Crystal	Symmetry	Case	Method	Ionisation energy [eV]	experiment
Zn3SSeTe	P3m1	(11-20) surface, 8.2 Å film	PBE0@PBE	6.50	-
Bi2O2Se (bismuth oxyselenide)	I4/mmm	(101) surface plane, 11.1 Å thin film	LDA	4.90	Bi2O2Se (I4/mmm): ionisation energy = 5.1 eV (n-type, valence band level)
Ga4AlAs5	Imm2	(100) surface, 6.0 Å film	HSE06@PBE	5.43	-
CuPt-type InGaAs2	-	(11-20) surface plane, 8.3 Å thin film	GGA-PBEsol	4.98	-
AlN (aluminum nitride)	-	(0001) slab, thickness of about 15 Å, with substitution of the outermost Al by In	GGA-PBE	2.61	-
B2AsSb	R3m	(11-20) surface, 3.5 Å film	GGA-PBE	5.11	-
PbSn2O3	P21/m	sheet, 1 layer	LDA	5.18	-
InGaS2	Pmn21	(100) surface plane, 5.7 Å thin film	r²SCAN	5.72	-
In3Ga2Sb5	C2	(100) surface plane, 10.1 Å thin film	GGA-PBE	4.82	-
germanane (germanium monohydride)	P-3m1	ultrathin sheet, 2L	rev-vdW-DF2	5.06	-
Al3GaTe2SeS	-	ultrathin sheet	HSE06+D3(BJ)	6.06	-
TiSiC2	P63mc	(11-20) surface plane, 8.1 Å thin film	GGA-PBE	4.23	-
Cd4HgS5	R3m	(11-20) surface, 6.2 Å film	GGA-PBEsol	5.78	-
zinc blende SiGe	F-43m	(110) surface plane, 7.9 Å slab, dangling bonds saturated with H	GGA-PBE	4.66	-
InGaP2	P3m1	(11-20) surface, 8.1 Å film	revPBE	5.38	-
3R-molybdenum disulfide	R3m	ultrathin sheet, 1 ML	HSE06@PBE	6.03	MoS2 (2H monolayer, P63/mmc): ionisation energy = 6.02 eV (monolayer, UPS)